Computed values

| compound | space group | method | bulk modulus K [GPa] | experimental value |
|---|---|---|---|---|
| BiScSe3 | P21/m | DFT-r2SCAN | 18 | - |
| TaZr2C3 | Pnma, no. 62 | DFT-r2SCAN | 265 | - |
| Au2Sc7Te2 | Imm2, no. 44 | r²SCAN+rVV10 | 82 | - |
| Sc4Se3S | Cmmm, no. 65 | DFT-r2SCAN | 91 | - |
| SnGaTi6 | P-6m2, no. 187 | DFT-PBEsol | 126 | - |
| Al4CuPd2 | R-3m, no. 166 | r²SCAN+rVV10 | 141 | - |
| fluorite-type PtGa2 | Fm-3m | DFT-r2SCAN | 135 | - |
| βII-lithium cobalt silicate | - | r²SCAN+U | 101 | - |
| Hf3GaN2 | P63/mmc, no. 194 | DFT-r2SCAN | 197 | - |
| Er2CoGe6 | Amm2 | r²SCAN+rVV10 | 98 | - |
| SmNaCs2F6 | Fm-3m, no. 225 | DFT-r2SCAN | 37 | - |
| MnTi15Si16 | Cm, no. 8 | DFT (LDA) | 161 | - |
| MnP-type platinum monogermanide | Pnma, no. 62 | DFT-r2SCAN | 160 | - |
| Ni4LiO5 | I4/m, no. 87 | DFT-r2SCAN | 187 | - |
| Mn2VO7P | Cm, no. 8 | r²SCAN+U | 93 | - |
| PdPt15Se16 | Fmmm | DFT-r2SCAN | 116 | - |
| PbCN2 (lead cyanamide) | R-3m, no. 166 | r²SCAN+rVV10 | 66 | - |
| Sm2GaTe | Cmcm | DFT-r2SCAN | 64 | - |
| Ga3RhCa3 | C2/m, no. 12 | DFT-r2SCAN | 51 | - |
| Lu2B4O9 | P-1, no. 2 | r²SCAN+rVV10 | 178 | - |
| TiHf2N3 | P63/mmc, no. 194 | DFT-r2SCAN | 267 | - |
| La6UO12 | R-3 | DFT-r2SCAN | 127 | - |
| NbHf3Ca24O32 | P4/mmm, no. 123 | DFT-r2SCAN | 109 | - |
| NiSi | Pmmn | DFT-r2SCAN | 185 | bulk modulus 162 GPa (powder, 300 K, diamond anvil cell XRD to 44 GPa) |
| Na4CoO3 | Cc | r²SCAN+U | 52 | - |
| cubic CdO2 | Pa-3 | DFT-r2SCAN | 126 | - |
| AlZr2Ge | P21/m, no. 11 | DFT-r2SCAN | 124 | - |
| Ga2EuTe4 | Cccm, no. 66 | r²SCAN+rVV10 | 30 | - |
| BeHgS2 | I-42d, no. 122 | DFT-r2SCAN | 76 | - |
| Sc4CS2 | R-3m, no. 166 | r²SCAN+rVV10 | 105 | - |
| trigonal BaSi2 | P-3m1 | DFT-r2SCAN | 55 | BaSi2 (Pnma): bulk modulus 27.94 GPa (powder, high-pressure X-ray diffraction) |
| pyrite-type iron ditelluride | - | DFT-PBEsol | 115 | - |